Computed values

Compound, Symmetry, Case, Theory, Result, measured
SrCd2P2, C2/m, -, HSE06@PBE, theoretical band gap 1.55 eV, "SrCd2P2 (P-3m1): band gap = 1.29 eV (a direct gap, at 298 K, by photoluminescence, on a powder)"
wurtzite AlN, -, -1% isotropic strain within the (0001) plane, DFT-LDA, "hole mass (harmonic mean over directions) 0.685 m_e; energy relative to the unstrained cell 3.076 meV/atom; mean in-plane stress, positive in tension -4.900 GPa", -